{"formula": "Mg5AsP7", "sg": "Cm", "xc": "r2SCAN", "mean atomic volume [Å³ per atom]": 19}
{"formula": "dimanganese phosphide (Mn2P)", "sg": "I4/mcm", "case": "+1.2% shear deformation between [001] and [110]", "xc": "r2SCAN", "DOS near EF (about ±0.2 eV) [states/eV per atom]": 1.056, "energy relative to the unstrained structure [meV/atom]": 0.527, "shearing stress [GPa]": 1.325}
{"formula": "Sc2VAlN", "sg": "P4/mmm", "xc": "HSE06", "remark": "doubtful: it includes the strain energy of another functional's geometry", "enthalpy of formation [eV atom⁻¹]": -1.0}
{"formula": "BaMgPH", "sg": "P63mc", "case": "under biaxial strain of -2% in the (0001) plane", "xc": "r2SCAN", "out-of-plane strain ε⊥ for the (0001) orientation [%]": 1.375}
{"formula": "Zn6SnO8", "sg": "Fm-3m", "xc": "rSCAN", "remark": "doubtful: it includes the strain energy of another functional's geometry", "enthalpy of formation [eV atom⁻¹]": -1.6}
{"formula": "Sr2TeBr2", "sg": "R-3m", "case": "+1.5% axial strain in the [0001] direction", "xc": "MACE-MPA-0+D3(BJ) (machine-learned potential)", "lowest zone-center optical phonon frequency (negative if imaginary) [cm^-1]": 52.33}
{"formula": "chalcopyrite MgSnAs2", "xc": "HSE06", "mean atomic volume [Å³ per atom]": 28}
{"formula": "Ca3Fe2CuO6", "sg": "C2/m", "xc": "r2SCAN", "enthalpy of formation [eV atom⁻¹]": -2.2}
{"formula": "Cs6OTe2", "sg": "P-3m1", "xc": "optPBE-vdW", "mean atomic volume [Å³ per atom]": 44}
{"formula": "InGaB2As3Sb", "sg": "Cm", "xc": "LDA", "mean atomic volume [Å³ per atom]": 20}
{"formula": "Sn2SiGe3", "sg": "P3m1", "xc": "PET-MAD-S 1.6 (machine-learned potential)", "bulk modulus [GPa]": 57}
{"formula": "CaGa2O4", "sg": "Fd-3m", "xc": "GFN1-xTB (tight binding)", "lowest zone-center optical phonon frequency (negative if imaginary) [cm^-1]": 80.84}
{"formula": "InZr3", "sg": "I4/mmm", "xc": "LDA", "DOS near EF (about ±0.2 eV) [states/eV per atom]": 0.944, "average electron speed at the Fermi level [10⁵ m/s]": 3.157}
{"formula": "Rb2K2BeAs2", "sg": "R-3m", "xc": "PET-OMAD-S (machine-learned potential)", "mean atomic volume [Å³ per atom]": 36}
{"formula": "Nb2Zr2C3", "sg": "R3m", "xc": "HSE06", "calculated Eg [eV]": 0.0}
{"formula": "ZnBiBr", "sg": "Cmcm", "xc": "r2SCAN+D3(BJ)-ATM", "enthalpy of formation [eV atom⁻¹]": -0.5}
{"formula": "indium sulphide (In2S3)", "sg": "Imm2", "case": "-1% axial strain in the [100] direction", "experiment": "unstrained In2S3 (R-3c): volume = 21.83 Å³/atom (diffraction)", "xc": "SevenNet-l3i5 (machine-learned potential)", "mean atomic volume [Å³ per atom]": 28}
{"formula": "Cd2ZnTe3", "sg": "Cmc21", "xc": "PBEsol", "calculated Eg [eV]": 0.8}
{"formula": "Ti3Mn", "sg": "Immm", "xc": "MACE-MPA-0 (machine-learned potential)", "mean atomic volume [Å³ per atom]": 15}
{"formula": "InGaY2N4", "sg": "R3m", "case": "+2.4% axial strain in the [11-20] direction", "xc": "PBEsol", "remark": "without LO-TO splitting", "top zone-centre optical mode [cm^-1]": 641}
{"formula": "BaNi3Zn2", "sg": "P6/mmm", "xc": "LAK", "enthalpy of formation [eV atom⁻¹]": -0.1}
{"formula": "CdSbO2F", "sg": "P21/m", "case": "+1% (100) biaxial strain, out-of-plane dimension fixed", "xc": "RS-DDH", "calculated min. direct gap [eV]": 3.952}
{"formula": "Zr2As", "sg": "P4/nmm", "xc": "HSE06", "calculated Eg [eV]": 0.0}
{"formula": "Sr3CaNi4C4", "sg": "I-42m", "xc": "HSE06", "calculated Eg [eV]": 0.0}
{"formula": "C54 TiGe2", "sg": "Fddd", "case": "+1% biaxial strain in the (100) plane", "xc": "r2SCAN", "lowest zone-center optical phonon frequency (negative if imaginary) [cm^-1]": 96.74}
{"formula": "CsRbK2OI2", "sg": "I4mm", "xc": "PBEsol", "electron band mass [m_e]": 0.33}
{"formula": "Zn5S2SeTe2", "sg": "Cm", "case": "-1% biaxial strain in the (001) plane", "xc": "SevenNet-0 (machine-learned potential)", "mean atomic volume [Å³ per atom]": 24}
{"formula": "TiHfGaAl", "sg": "Pmmm", "xc": "r2SCAN", "enthalpy of formation [eV atom⁻¹]": -0.4}
{"formula": "SrCu2O3", "sg": "Pmmn", "xc": "r2SCAN", "lowest zone-center optical phonon frequency (negative if imaginary) [cm^-1]": 33.83}
{"formula": "MoPtNi2", "sg": "I-4m2", "xc": "PBEsol", "bulk resistivity at room temperature [uOhm cm]": 24}
{"formula": "ordered WGe0.5Si1.5", "sg": "Cm", "xc": "r2SCAN", "dimensionless electron–phonon coupling λel-ph": 0.088, "conduction-electron mean free path at 300 K [nm]": 43.28}
{"formula": "Ti3Cu2", "sg": "I4/mmm", "xc": "r2SCAN+SOC", "DOS near EF (about ±0.2 eV) [states/eV per atom]": 1.035}